Calculated properties

According to r2SCAN+rVV10, KPbPS₄ in Pnma has a shear modulus of 7 GPa and a Young modulus of 19 GPa.

At the DFT-r2SCAN level, Nb₅Al intermetallic in Cmmm shows a shear modulus of 51 GPa and a Young modulus of 139 GPa.

According to r2SCAN+U, MnP₂O₆ in C2/c has a shear modulus of 38.8 GPa and a Young modulus of 99.8 GPa.

According to DFT-r2SCAN, GdMnO3 in Pnma has a shear modulus of 73 GPa and a Young modulus of 191 GPa.

At the r2SCAN+rVV10 level, RbBa₂P₅O₁₅ in Pc shows a shear modulus of 22 GPa and a Young modulus of 58 GPa.

At the DFT-r2SCAN level, Ba2TiSnO6 in Fm-3m shows a shear modulus of 108 GPa and a Young modulus of 267 GPa.

At the r2SCAN+rVV10 level, SnSe₃ (tin selenide) in P2₁/m shows a shear modulus of 15 GPa and a Young modulus of 37 GPa.

At the DFT-r2SCAN level, Zr₃Nb₂Si₃ (zirconium niobium silicide) in P6₃/mcm shows a shear modulus of 90 GPa and a Young modulus of 226 GPa.

At the r2SCAN+rVV10 level, CePO4 in P6222 shows a shear modulus of 49 GPa and a Young modulus of 127 GPa. When CePO4 (P21/c) is measured, the shear modulus is 58 GPa (polycrystal) and the Young's modulus is 150 GPa (polycrystal).

According to r2SCAN+rVV10, K2BeF4 in Pnma has a shear modulus of 21 GPa and a Young modulus of 54 GPa.

According to DFT-r2SCAN, TiIrGe in Pnma has a shear modulus of 82 GPa and a Young modulus of 217 GPa.

At the DFT-r2SCAN level, KAlH₂ (potassium aluminum hydride) in Cmcm shows a shear modulus of 12 GPa and a Young modulus of 30 GPa.

At the DFT-r2SCAN level, Sr₃Ni₂O₅ (strontium nickel oxide) in Immm shows a shear modulus of 76 GPa and a Young modulus of 189 GPa.

At the DFT-r2SCAN level, Sr6ScGa(BO3)6 in R-3 shows a shear modulus of 53 GPa and a Young modulus of 134 GPa.

According to r2SCAN+rVV10, Mg₂ZnO₃ (magnesium zinc oxide) in P3̄m1 has a shear modulus of 107 GPa and a Young modulus of 269 GPa.

According to r2SCAN+rVV10, KGa₃ intermetallic in I4̄m2 has a shear modulus of 26 GPa and a Young modulus of 65 GPa.

At the r2SCAN+rVV10 level, SrSn₃Te₄ (strontium tin telluride) in P4/mmm shows a shear modulus of 20 GPa and a Young modulus of 51 GPa.

According to DFT-r2SCAN, Nb₃Zn₃N (niobium zinc nitride) in Fd3̄m has a shear modulus of 110 GPa and a Young modulus of 275 GPa.

At the DFT-r2SCAN level, KCO₂N₅ in P2₁/c shows a shear modulus of 5 GPa and a Young modulus of 14 GPa.

According to DFT (LDA), LiTi₃Te₆ (lithium titanium telluride) in P3̄1m has a shear modulus of 26 GPa and a Young modulus of 63 GPa.

According to DFT-r2SCAN, Zr₃GeO₈ in P4̄3m has a shear modulus of 99 GPa and a Young modulus of 262 GPa.

According to DFT-r2SCAN, ordered Rb₁.₅Na₀.₅CrO₄ in P3̄m1 has a shear modulus of 18 GPa and a Young modulus of 46 GPa.

According to DFT-r2SCAN, Sr2FeO4 in I4/mmm has a shear modulus of 71 GPa and a Young modulus of 179 GPa.

According to DFT-r2SCAN, Cs3Cd7 in Cmmm has a shear modulus of 7 GPa and a Young modulus of 18 GPa.

At the DFT (LDA) level, TiWCu intermetallic in P4/nmm shows a shear modulus of 95 GPa and a Young modulus of 248 GPa.

According to DFT-r2SCAN, skutterudite IrP3 in Im-3 has a shear modulus of 128 GPa and a Young modulus of 311 GPa.

At the DFT-r2SCAN level, NaTa₃O₈ (sodium tantalum oxide) in Ibam shows a shear modulus of 88 GPa and a Young modulus of 232 GPa.

At the r2SCAN+rVV10 level, CaGeSe₂ in Pm shows a shear modulus of 23 GPa and a Young modulus of 59 GPa.

According to DFT-r2SCAN, LuYO₃ (lutetium yttrium oxide) in P6₃/mmc has a shear modulus of 67 GPa and a Young modulus of 176 GPa.

At the DFT-r2SCAN level, ordered Mg₀.₁₂₅Cd₀.₈₇₅O in P3m1 shows a shear modulus of 19 GPa and a Young modulus of 54 GPa.

According to DFT-r2SCAN, Ti₃Rh₂In₃ intermetallic in P6̄2m has a shear modulus of 63 GPa and a Young modulus of 163 GPa.

According to DFT-r2SCAN, Sm3Co2Ge4 in C2/m has a shear modulus of 56 GPa and a Young modulus of 139 GPa.